{"formula": "magnesium yttrium zirconium nitride (MgY₂ZrN₄)", "sg": "I4̄2m", "xc": "hybrid DFT (HSE06)", "remark": "without LO-TO splitting", "highest Γ-point phonon frequency [cm-1]": 689}
{"formula": "ruthenium palladium nickel germanide (RuPd₂NiGe₂)", "sg": "P4̄m2", "xc": "AM05", "DOS near EF (about ±0.2 eV) [states/eV per atom]": 0.775}
{"formula": "BeSe", "sg": "P42/mnm", "case": "-2% uniaxial strain along [001]", "xc": "DFT (PBEsol)", "ΔE vs. the undeformed cell [meV atom⁻¹]": 3.197, "uniaxial normal stress (compression negative) [GPa]": -2.791}
{"formula": "TaMoSiC3", "sg": "P3m1", "xc": "PET-OMat-S (machine-learned potential)", "remark": "without LO-TO splitting", "highest Γ-point phonon frequency [cm-1]": 709}
{"formula": "rhombohedral Al4C3", "sg": "R-3m", "case": "-4.5% uniaxial strain along [1-100], other dimensions held", "xc": "optB88-vdW", "ΔE vs. the undeformed cell [meV atom⁻¹]": 26.05, "uniaxial normal stress (compression negative) [GPa]": -16.53}
{"formula": "wurtzite BP", "xc": "PET-OMat-S (machine-learned potential)", "ΔEf [eV/atom]": -0.41, "measured": "BP (phase not stated): formation enthalpy = -27.6 kcal/mol (298 K, crystalline, fluorine bomb calorimetry)"}
{"formula": "In3TePS", "sg": "P3m1", "xc": "DFT (PBEsol)", "bulk elastic modulus [GPa]": 66}
{"formula": "Pb₄P₂IBr", "sg": "P2/m", "xc": "PET-MAD-S 1.6 (machine-learned potential)", "Hill-averaged shear modulus GH [GPa]": 17.29, "VRH-averaged elastic modulus E [GPa]": 45.02, "ν (Hill average)": 0.302, "longitudinal sound speed in the polycrystalline material [km/s]": 2.866, "polycrystalline transverse sound velocity [km/s]": 1.527, "Debye temperature derived from elastic moduli [K]": 162.2}
{"formula": "intermetallic TiCu₃", "sg": "Fm3̄m", "case": "using the VCu₃ cell parameters", "xc": "DFT (r2SCAN)", "DOS near EF (about ±0.2 eV) [states/eV per atom]": 0.644, "mean carrier speed at the Fermi energy [10⁵ m/s]": 3.611}
{"formula": "β-BaHfP₂O₈", "xc": "DFT (PBEsol)", "electron effective mass [m₀]": 0.68}
{"formula": "Sr₄PbTe₄Se", "sg": "Cm", "xc": "MACE-MPA-0 (machine-learned potential)", "ΔEf [eV/atom]": -1.55}
{"formula": "barium strontium lead selenide (BaSr₂Pb₃Se₆)", "sg": "C2/m", "xc": "hybrid DFT (HSE06)", "maximum zone-centre vibrational frequency of the computational cell [cm-1]": 147.3}
{"formula": "rubidium lithium oxide (RbLiO)", "sg": "F4̄3m", "xc": "DFT (r2SCAN)", "calculated direct gap Eg,dir [eV]": 2.777}
{"formula": "Zn5SnSi", "sg": "P4/mmm", "xc": "SevenNet-0 (machine-learned potential)", "c11 [GPa]": 71.83, "c12 [GPa]": 51.54, "c13 [GPa]": 50.73, "c33 [GPa]": 63.84, "c44 [GPa]": -6.30}
{"formula": "In₃BAl₂Sb₆", "sg": "Pmm2", "xc": "SevenNet-0 (machine-learned potential)", "bulk elastic modulus [GPa]": 43}
{"formula": "hafnium aluminum carbide (HfAlC₂)", "sg": "P4/mmm", "case": "uniaxial strain ε = +1.2% along [001]", "xc": "PET-MAD-S 1.6 (machine-learned potential)", "remark": "without LO-TO splitting", "highest Γ-point phonon frequency [cm-1]": 677}
{"formula": "3R-MoSe2", "sg": "R3m", "case": "-0.8% uniaxial strain along [0001]", "xc": "r²SCAN+D3(BJ)", "unit-cell edge length a [Å]": 3.307, "unit-cell parameter c [Å]": 19.30, "ρ [g cm⁻³]": 6.920, "average distance from each atom to its closest neighbor [Å]": 2.526, "shortest Se nearest-neighbour distance [Å]": 2.526, "maximum distance from Se to its first-shell neighbors [Å]": 2.527, "measured": "unstrained MoSe2 (3-layer polytype, R3m): a = 3.292, c = 19.392 Å (powder); unstrained MoSe2 (P63/mmc): density = 6.9 g/cm³"}
{"formula": "vanadium niobium tungsten carbide (VNbW₂C₂)", "sg": "Pm", "xc": "DFT (r2SCAN)", "λ": 0.365, "300 K electron mean free path [nm]": 7.822}
{"formula": "intermetallic TiPtPd₂", "sg": "P4/mmm", "xc": "SCAN", "ΔEf [eV/atom]": -0.85}
{"formula": "VInSbF₆", "sg": "P3", "xc": "DFT (r2SCAN)", "remark": "doubtful: two programs disagree under PBEsol", "unit-cell parameter c [Å]": 5.583}
{"formula": "CdGa₄As₄S", "sg": "R3m", "xc": "DFT (PBEsol)", "ΔEf [eV/atom]": -0.38}
{"formula": "intermetallic Fe₅Sn", "sg": "Cmmm", "xc": "hybrid DFT (HSE06)", "ΔEf [eV/atom]": 0.01}
{"formula": "RbK2LaI6", "sg": "R3", "xc": "MACE-MPA-0 (machine-learned potential)", "lowest Γ-point phonon frequency excluding acoustic modes (imaginary reported as negative) [cm-1]": 21.54}
{"formula": "intermetallic BaMgAg₂Al₂", "sg": "P3̄m1", "xc": "DFT (PBEsol)", "DOS near EF (about ±0.2 eV) [states/eV per atom]": 0.500}
{"formula": "intermetallic BaMgPd₂", "sg": "R3̄m", "xc": "DFT (LDA)", "average volume per atom [Å³/atom]": 23.4}
{"formula": "Hf3TaCN3", "sg": "Pm-3m", "xc": "SOGGA", "average volume per atom [Å³/atom]": 11.2}
{"formula": "gallium aluminum nitride (GaAl₂N₃)", "sg": "P3̄m1", "case": "pressure: 8 GPa", "xc": "DFT (PBEsol)", "average volume per atom [Å³/atom]": 8.4}
{"formula": "barium zinc oxide (BaZnO₂)", "sg": "Cmcm", "xc": "hybrid DFT (HSE06)", "maximum distance from Ba to its first-shell neighbors [Å]": 2.777}
{"formula": "HgBeZn₂S₂Se₂", "sg": "P2", "xc": "DFT (r2SCAN)", "mh* (harmonic average over directions) [m₀]": 0.326, "maximum zone-centre vibrational frequency of the computational cell [cm-1]": 459.2, "ΔH_mix relative to HgZn₃S₂Se₂ (Cmm2) and HgBe₃S₂Se₂ (Cmm2) [meV atom⁻¹]": 0.143}
{"formula": "NaBO₂", "sg": "Cmc2₁", "case": "uniaxial strain ε = -3% along [010]", "xc": "DFT (r2SCAN)", "average volume per atom [Å³/atom]": 13.0, "measured": "unstrained NaBO2 (R-3c): volume = 11.08 Å³/atom (diffraction)"}
{"formula": "YSi2", "sg": "P6/mmm", "xc": "r²SCAN+rVV10", "DOS near EF (about ±0.2 eV) [states/eV per atom]": 0.552, "mean carrier speed at the Fermi energy [10⁵ m/s]": 7.387}
{"formula": "intermetallic CoAg₅", "sg": "Cmmm", "xc": "DFT (PBEsol)", "remark": "not the ground state", "bulk elastic modulus [GPa]": 126}